Simulation summary

Ba2Cd2P2O (space group I4/mmm) / MACE-MPA-0 (machine-learned potential) / single-crystal elastic constant C44: 16.21 GPa / Poisson's ratio (Voigt–Reuss–Hill average): 0.333 / polycrystalline longitudinal sound velocity: 4.038 km/s / polycrystalline transverse sound velocity: 2.020 km/s / θD from the mean sound velocity: 230.6 K
HfZnN₂ (space group No. 156), at 20 GPa / PBEsol on HSE06 bands+SOC (remark: doubtful) / μn (directional avg., T = 300 K): 20.54 cm²/Vs / ab-plane electron mobility μe at T = 300 K: 26.96 cm²/Vs / electron mobility along the c axis at 300 K: 7.704 cm²/Vs / isotropically averaged hole mobility (T = 300 K): 164.2 cm²/Vs / basal-plane hole mobility at 300 K: 200.4 cm²/Vs / hole mobility μh along [001] at 300 K: 91.98 cm²/Vs
RbLiSnCl6 (space group P312), +0.8% biaxial strain in the (0001) plane / DD-r2SCANH / calculated band-gap energy: 6.72 eV
RbMgAuSe2 (space group P2/c) / SevenNet-l3i5 (machine-learned potential) (remark: without LO-TO splitting) / highest optical phonon frequency at Γ: 288 cm⁻¹
tetracobalt nitride (space group No. 221) / r²SCAN / mean atomic volume: 10.2 Å³ per atom
ZnPtSr (space group No. 129) / GGA-PBEsol / near-Fermi-level density of states (DOS, window half-width ≈ 0.2 eV): 0.346 states/eV per atom / Drude ħω_p (rms average over x, y and z): 3.292 eV / intraband plasma frequency ωp (E ∥ ab): 3.789 eV / c-axis Drude plasma frequency: 1.950 eV / orientationally averaged ρλ figure of merit: 29.41 10⁻¹⁶ Ω m² / ab-plane ρ × λ: 22.95 10⁻¹⁶ Ω m²
Ni₂Ta (space group No. 191) / rMS-RPBEl / near-Fermi-level density of states (DOS, window half-width ≈ 0.2 eV): 1.259 states/eV per atom / mean Fermi velocity ⟨vF⟩: 3.427 10⁵ m/s
Al₄Se₃SH₄ (space group No. 1) / rVV10 / Voigt–Reuss–Hill shear modulus: 11.41 GPa / VRH-averaged elastic modulus E: 28.11 GPa / Poisson's ratio (Voigt–Reuss–Hill average): 0.232
FrK3Br4 (space group Cmmm) / PBEsol+D4+SOC / minimum optical phonon frequency ω_min at the Γ point (imaginary modes negative): 29.92 cm⁻¹
tetragonal silicon disulfide (space group No. 122), uniaxially strained by -3% along [001] / r²SCAN / mean atomic volume: 22.3 Å³ per atom; vs measured: unstrained SiS2 (I-42d): volume 21.34 Å³/atom (diffraction)
YIn₂Sc₂N₅ (space group No. 160) / HSE / E_f: -1.06 eV atom⁻¹
copper tantalum sulfide (space group No. 215) / GGA-PBEsol (remark: without LO-TO splitting) / highest optical phonon frequency at Γ: 410 cm⁻¹; vs measured: Cu3TaS4 (P-43m): highest zone-centre phonon 413 cm⁻¹ (nanostructure, Raman)
PdNb₂Ti₃ (space group No. 123) / vdW-DF3-opt2 / near-Fermi-level density of states (DOS, window half-width ≈ 0.4 eV): 1.260 states/eV per atom
ordered Mg₀.₅Cd₀.₅O (space group No. 166) / HSE / calculated minimum direct band gap: 3.397 eV
BiInY₆O₂ (space group No. 225), uniaxially strained by -0.5% along [110] / HSE / calculated band-gap energy: 0.00 eV
SnHgAg₂S₄ (space group No. 121) / MACE-MPA-0 (machine-learned potential) / Voigt–Reuss–Hill shear modulus: 13.45 GPa / VRH-averaged elastic modulus E: 36.87 GPa / single-crystal elastic constant C11: 55.34 GPa / single-crystal elastic constant C12: 44.48 GPa / single-crystal elastic constant C13: 42.84 GPa / single-crystal elastic constant C33: 57.18 GPa
Al₄Ni₂IrCu (space group No. 25) / GGA-PBEsol / Voigt–Reuss–Hill shear modulus: 75.72 GPa / VRH-averaged elastic modulus E: 199.1 GPa / Poisson's ratio (Voigt–Reuss–Hill average): 0.315 / polycrystalline longitudinal sound velocity: 5.916 km/s / polycrystalline transverse sound velocity: 3.075 km/s / θD from the mean sound velocity: 441.8 K
Sc6Co2NiPt3 (space group I4mm) / GGA-PBEsol / enthalpy of mixing ΔH_mix from the P4/mmm end members Sc₃CoNi₂ and Sc₃CoPt₂: -5.545 meV/atom / Poisson's ratio (Voigt–Reuss–Hill average): 0.345 / polycrystalline longitudinal sound velocity: 4.747 km/s / polycrystalline transverse sound velocity: 2.306 km/s / θD from the mean sound velocity: 305.4 K
MgSc3O (space group Pm-3m), +3% shear strain between [110] and [001] / HSE12 / calculated band-gap energy: 0.00 eV
AuIr₃ (space group No. 166), biaxially strained by +2% in the (0001) plane, cell otherwise fixed / r²SCAN / near-Fermi-level density of states (DOS, window half-width ≈ 0.2 eV): 0.919 states/eV per atom / mean Fermi velocity ⟨vF⟩: 5.259 10⁵ m/s / energy relative to the unstrained structure: 26.23 meV/atom / average in-plane stress (tensile positive): 13.11 GPa
Mg4LaCd (space group P4/mmm) / r²SCAN / calculated density: 3.911 g cm⁻³ / avg. NN distance rNN: 3.115 Å / lattice parameter along the a axis: 3.542 Å / c lattice constant: 11.80 Å / mean distance d_avg of the 8 nearest atoms from the Cd site: 3.006 Å
molybdenum triselenide (space group No. 74) / PBEsol+U / mean atomic volume: 22.5 Å³ per atom
A15 V3Ge (space group Pm-3n) / PBEsol+DMFT / largest screened d-shell local moment in the paramagnetic phase: 0.324 Bohr magnetons / max. instantaneous d moment: 1.889 Bohr magnetons / quasiparticle mass renormalization: 1.332
BiSrBaBr (space group No. 166) / r2SCAN+D4 / mean atomic volume: 42.0 Å³ per atom
K6B2Sb3As (space group P1) / PBEsol+D3(BJ) (remark: doubtful: it includes the strain energy of another functional's geometry) / E_f: -0.16 eV atom⁻¹
InGa3P2Sb2 (space group P-4m2), -3% biaxial strain in the (001) plane, other dimensions held / PET-MAD-S 1.6 (machine-learned potential) / minimum optical phonon frequency ω_min at the Γ point (imaginary modes negative): 52.40 cm⁻¹
ZnNa₄As₂ (space group No. 166) / PET-MAD-S 1.6 (machine-learned potential) (remark: without LO-TO splitting) / highest optical phonon frequency at Γ: 338 cm⁻¹
Ca₂C₄N₄SeS₃ (space group No. 1) / GGA-PBEsol / average high-frequency dielectric constant: 4.000 / polarization-averaged long-wavelength refractive index: 2.000
CdIn2SnO6 (space group R-3) / PET-MAD-S 1.6 (machine-learned potential) / Voigt–Reuss–Hill shear modulus: 60.51 GPa / VRH-averaged elastic modulus E: 158.9 GPa / single-crystal elastic constant C11: 260.3 GPa / single-crystal elastic constant C12: 129.5 GPa / single-crystal elastic constant C13: 77.44 GPa / single-crystal elastic constant C33: 208.7 GPa
Pb₂BeMgP₄ (space group No. 82) / HSE / calculated band-gap energy: 0.86 eV
AgAuNb (space group No. 67) / GGA-PBEsol / E_f: -0.11 eV atom⁻¹
Cu₆PdRh (space group No. 123) / PET-OMat-S (machine-learned potential) (remark: without LO-TO splitting) / highest optical phonon frequency at Γ: 236 cm⁻¹